MgO in P42/mnm | PW91 | mean atomic volume: 13 Å³ per atom; vs experiment: MgO (Fm-3m): volume = 9.34 Å³/atom (300 K, diffraction)
TiMoSeTe₃ in P3m1, neutral vacancy on the Ti sublattice (V_Ti), simulation box of 24 atoms | rev-vdW-DF2 | total magnetic moment per cell: 0.002 Bohr magnetons | highest spin magnetic moment among all atomic sites: 0.001 Bohr magnetons